crystal; space group; case; expt.; functional; remark; result
orthorhombic NbV₄Ge; Cmmm; -; -; PBEsol; -; bulk modulus 192 GPa
orthorhombic YPd; Cmcm; in the YNi lattice; -; HSE06; "doubtful: it relaxed to a cell whose proportions differ from the given one's by over 8%; without LO-TO splitting"; highest-frequency Γ mode without LO–TO splitting 214 cm^-1
rhombohedral PbGe₄SSe₄; R3m; -; -; B3LYP; doubtful; calculated band gap Eg 0.8 eV
rhombohedral CsNO₃ (cesium nitrate); R32; -; CsNO3 (P31): volume = 17.70 Å³/atom (diffraction); PBEsol; -; volume 23 Å³/atom